Computed values

Formula  Space group  System  Theory  Remark  Result  experimental value
SnGeSi4N8  Pm  +3% uniaxial strain along [001], other dimensions held  GGA-PBEsol  -  calculated band gap 2.48 eV  -
GaB3N2As2  Pmm2  at 2 GPa  PBE0@PBE  -  calculated smallest direct gap 2.619 eV  -
CsCl-type AlIr  -  -  r2SCAN+SOC  -  volume 13.4 Å³/atom  -
half-Heusler TiPtGe  F-43m  +1.6% [001] uniaxial strain  GGA-PBE  -  lowest optical phonon at the zone centre (negative if imaginary) 185.3 cm⁻¹; mean electronic relative permittivity 19.97; long-wavelength refractive index (mean over directions) 4.469  -
molybdenum diselenide  -  2D sheet  GGA-PBE  -  electron affinity 3.89 eV  -
ordered Ga0.5Al0.5  R-3m  -  GGA-PBEsol  -  density of states within about 0.2 eV of the Fermi level 0.410 states/eV per atom; mean Fermi velocity 14.07 10⁵ m/s  -
CdPbS2  P4/mmm  under an applied pressure of 4 GPa  PET-MAD-S 1.6 (machine-learned potential)  without LO-TO splitting  top optical phonon 187 cm-1  -
AgAu2  Cmcm  +1% equibiaxial strain in (001), other strain components zero  PET-MAD-S 1.6 (machine-learned potential)  -  energy relative to the unstrained cell 2.583 meV/atom; mean in-plane stress, positive in tension 2.284 GPa  -
PbBiSbTe4  I-4m2  -  r²SCAN  -  lattice constant a 6.292 Å; lattice constant c 12.68 Å; density 6.934 g/cm³; mean distance to the nearest neighbour 3.097 Å  -
NaBaMnF6  Cc  -  PBE+U  -  energy of formation -3.34 eV/atom  -
trigonal Se  P3221  -  PBE+D3(BJ)  -  calculated smallest direct gap 0.478 eV  smallest direct gap = 1.95 eV (at an unstated temperature)
SiGe  R-3m  -  GGA-PBE  without LO-TO splitting  top optical phonon 469 cm-1  Si0.5Ge0.5 (diamond-type random alloy, Fd-3m): highest zone-centre phonon = 490 cm⁻¹ (film, 300 K, Raman scattering)
Al3N2P  P3m1  -  PET-OMat-S (machine-learned potential)  -  shear modulus (Hill average) 74.63 GPa; Young's modulus (Hill average) 187.7 GPa; elastic constant C11 211.5 GPa; elastic constant C12 68.66 GPa; elastic constant C13 87.10 GPa; elastic constant C33 262.4 GPa  -
GaInNSb  R3m  -  DFT-LDA  doubtful: it includes the strain energy of another functional's geometry  energy of formation -0.19 eV/atom  -
antimony selenide  Pnma  -1.5% [010] uniaxial strain  MACE-MPA-0+D3(BJ) (machine-learned potential)  -  energy relative to the unstrained cell 0.794 meV/atom; uniaxial stress, positive in tension -0.624 GPa  -
Cu5Zn  P-3m1  under biaxial strain of +1.2% in the (11-20) plane  GGA-PBEsol  -  volume 11.8 Å³/atom  -